[HSE] MgZr3P [Pm-3m]: calculated electronic band gap = 0.00 eV
[HSE03] Cu2Au2Ag [C2/c], +1.5% biaxial strain in the (001) plane: calculated electronic band gap = 0.00 eV
[AM05] SrZrTeO6 [P312]: calculated electronic band gap = 2.81 eV
[HSE] Sr2CdSb2 [Cmc21]: calculated electronic band gap = 1.25 eV
[MGGAC] Zn2Cl3Br [Pmm2]: calculated electronic band gap = 4.33 eV
[r²SCAN] ZnTe [P6422], -2.4% uniaxial strain along [1-100], other dimensions held: calculated electronic band gap = 1.10 eV [observed: unstrained ZnTe (phase not stated): band gap = 2.26 eV (300 K, direct; zincblende and wurtzite not distinguished)]
[BEEF-vdW] SrCaPt3Zn [R3m]: calculated electronic band gap = 0.00 eV
[GW (G0W0@PBE)] Mg3HgS4 [P-43m], at p = 2 GPa: calculated electronic band gap = 3.33 eV
[HSE] V5Si [R-3m]: calculated electronic band gap = 0.00 eV
[r²SCAN] TiMoN2 [P-6]: calculated electronic band gap = 0.00 eV
[HSEsol] Cr3C [Immm]: calculated electronic band gap = 0.00 eV
[r²SCAN0] GaAl3B2P6 [P3m1]: calculated electronic band gap = 2.46 eV
[HISS] moganite (SiO2) [C2/c], +1.5% biaxial strain in the (010) plane, other dimensions held: calculated electronic band gap = 8.75 eV [observed: unstrained SiO2 (phase not stated): band gap = 9.0 eV (indirect)]
[rVV10] β-selenium(IV) oxide, (001) plane strained biaxially by -1.6%: calculated electronic band gap = 3.49 eV
[HSE] Ti2SiC [P4/mmm], -1% uniaxial strain parallel to [100]: calculated electronic band gap = 0.00 eV
[N12] rock-salt indium monotelluride, -3% uniaxial strain parallel to [111]: calculated electronic band gap = 0.00 eV [observed: unstrained InTe (tetragonal TlSe-type, I4/mcm): band gap = 0.4 eV (77 K, scanning tunnelling spectroscopy)]